Computed values

HSE06 gives vanadium dioxyfluoride (Cc, No. 9) a theoretical minimum direct energy gap of 3.32 eV.
HSE06 predicts that HgTe4 (P3_121, No. 152) has a theoretical minimum direct energy gap of 1.30 eV.
r2SCAN+U gives MoSc3O6 (R-3, No. 148) a theoretical minimum direct energy gap of 3.07 eV.
HSE06 predicts that Lu3Al5O12 (Ia-3d) has a theoretical minimum direct energy gap of 6.66 eV and a bandgap calculated with spin–orbit coupling (SOC) of 6.62 eV. When Lu3Al5O12 (Ia-3d) is measured, the band gap is 7.0 eV (garnet).
HSE06 predicts that Mg6BaSi2As2 (I4/mmm, No. 139) has a theoretical minimum direct energy gap of 0.95 eV.
HSE06+D3 predicts that TaLi2KTe4 (I-42m, No. 121) has a theoretical minimum direct energy gap of 1.61 eV, a ρ_calc of 4.99 g/cm3 and a formation energy with respect to competing phases of 207 meV/atom.
HSE06+D3 gives SnAl2ZnP4 (I-4, No. 82) a theoretical minimum direct energy gap of 2.12 eV, a bandgap calculated with spin–orbit coupling (SOC) of 2.06 eV, a ρ_calc of 3.61 g/cm3 and a formation energy with respect to competing phases of 0 meV/atom.
SCAN predicts that Ba6Ga2N6H3F (P-1) has a theoretical minimum direct energy gap of 1.90 eV.
HSE06 predicts that SnHfO4 (Pmn2_1, No. 31) has a theoretical minimum direct energy gap of 4.11 eV and a bandgap calculated with spin–orbit coupling (SOC) of 4.11 eV.
HSE06 predicts that As2TeO8 (P41) has a theoretical minimum direct energy gap of 3.55 eV.
HSE06 predicts that delafossite-type NbCuN2 has a theoretical minimum direct energy gap of 1.46 eV.
r2SCAN0 gives lanthanum(III) tungstate (P-1, No. 2) a theoretical minimum direct energy gap of 7.24 eV, a ρ_calc of 5.39 g/cm3 and a formation energy with respect to competing phases of 50 meV/atom. In the lab, La2W3O12 (C2/c) shows a density of 6570 kg/m³.
HSE06 predicts that IrRuBiTeSe2 (Pc, No. 7) has a theoretical minimum direct energy gap of 1.34 eV.
r2SCANh predicts that indium titanate (Pnma, No. 62) has a theoretical minimum direct energy gap of 3.64 eV, a bandgap calculated with spin–orbit coupling (SOC) of 3.61 eV, a ρ_calc of 6.30 g/cm3 and a formation energy with respect to competing phases of 0 meV/atom. As measured, it has a density of 6280 kg/m³.
HSE06 predicts that Mg2Si5O12 (P2/c, No. 13) has a theoretical minimum direct energy gap of 6.87 eV.
r2SCAN gives cubic perovskite strontium germanate a theoretical minimum direct energy gap of 1.64 eV. Experiment gives it a smallest direct gap of 3.5 eV (cubic perovskite).
HSE06 predicts that tristrontium uranate (P2_1/c, No. 14) has a theoretical minimum direct energy gap of 4.17 eV and a bandgap calculated with spin–orbit coupling (SOC) of 3.81 eV.
HSE06 gives GaInSe3 (Cm, No. 8) a theoretical minimum direct energy gap of 1.38 eV.
HSE06 predicts that NaSc5Ni4Bi4Te2 (P3m1) has a theoretical minimum direct energy gap of 0.94 eV.
r2SCAN predicts that HfMgO2 (R3m, No. 160) has a theoretical minimum direct energy gap of 2.30 eV.
r2SCANh gives SnZn2GeN4 (I-4, No. 82) a theoretical minimum direct energy gap of 1.92 eV, a bandgap calculated with spin–orbit coupling (SOC) of 1.91 eV, a ρ_calc of 6.39 g/cm3 and a formation energy with respect to competing phases of 17 meV/atom.
HSE06 predicts that SnMg6Ca3GeSi3 (P6_3, No. 173) has a theoretical minimum direct energy gap of 0.51 eV.
HSE06 predicts that CdAg2GeTe4 (I-42m, No. 121) has a theoretical minimum direct energy gap of 0.52 eV.
HSE06 gives Bi4Na3O4Cl7 (I4/mmm, No. 139) a theoretical minimum direct energy gap of 3.23 eV.
HSE06 gives ZnK4SeS2 (P-1, No. 2) a theoretical minimum direct energy gap of 3.02 eV, a ρ_calc of 2.59 g/cm3 and a formation energy with respect to competing phases of 54 meV/atom.
HSE06 gives strontium metatantalate (P-31m, No. 162) a theoretical minimum direct energy gap of 6.10 eV, a bandgap calculated with spin–orbit coupling (SOC) of 6.06 eV, a ρ_calc of 6.96 g/cm3 and a formation energy with respect to competing phases of 16 meV/atom. When SrTa2O6 (orthorhombic, Pnma) is measured, the band gap is 4.4 eV.
HSE06 gives Al3MgNOF12 (P1, No. 1) a theoretical minimum direct energy gap of 3.92 eV.
HSE06 predicts that Hf(SeO3)2 (P-3) has a theoretical minimum direct energy gap of 5.77 eV and a bandgap calculated with spin–orbit coupling (SOC) of 5.19 eV.
HSE06 predicts that AgGaSnSiP4 (Pc) has a theoretical minimum direct energy gap of 1.49 eV and a bandgap calculated with spin–orbit coupling (SOC) of 1.46 eV.
r2SCAN gives GaAuCd2Te4 (I-42m, No. 121) a theoretical minimum direct energy gap of 0.39 eV.
HSE06 predicts that kesterite SnCdAg2S4 has a theoretical minimum direct energy gap of 1.47 eV.
HSE06 gives Zn2Si15P2S (P-4m2, No. 115) a theoretical minimum direct energy gap of 0.81 eV, a ρ_calc of 2.69 g/cm3 and a formation energy with respect to competing phases of 21 meV/atom.